DFT results

GaIn3Se3S, free-standing 2D crystal, isotropic in-plane strain of +1.5% by PET-OMAD-S (machine-learned potential) (remark: without LO-TO splitting) → highest-frequency Γ mode without LO–TO splitting 286 cm⁻¹
Sc3YIn4N8 (space group P3m1) by PET-OMat-S (machine-learned potential) (remark: without LO-TO splitting) → highest-frequency Γ mode without LO–TO splitting 626 cm⁻¹
rock-salt ZnO (space group Fm-3m), -1% biaxial strain in the (001) plane by rigid-ion Morse (force field) (remark: without LO-TO splitting) → highest-frequency Γ mode without LO–TO splitting 371 cm⁻¹ [expt.: unstrained ZnO (P63mc): highest zone-centre phonon = 551.7 cm⁻¹ (single crystal, 10 K, inelastic neutron scattering)]
L10 NiCo, P = 5 GPa by GGA-PBEsol (remark: without LO-TO splitting) → highest-frequency Γ mode without LO–TO splitting 295 cm⁻¹
rutile GeO2 (space group P42/mnm) by MACE-MPA-0 (machine-learned potential) (remark: without LO-TO splitting) → highest-frequency Γ mode without LO–TO splitting 775 cm⁻¹ [expt.: highest zone-centre phonon = 873 cm⁻¹ (rutile-type, 300 K, micro-Raman spectroscopy)]
Sn2CGe (space group P3m1) by MACE-MPA-0 (machine-learned potential) (remark: without LO-TO splitting) → highest-frequency Γ mode without LO–TO splitting 493 cm⁻¹
WMg (space group Cmmm), -0.75% biaxial strain parallel to (001) by GGA-PBEsol (remark: without LO-TO splitting) → highest-frequency Γ mode without LO–TO splitting 293 cm⁻¹
Ga3NAs2 (space group I-4m2) by r²SCAN (remark: without LO-TO splitting) → highest-frequency Γ mode without LO–TO splitting 452 cm⁻¹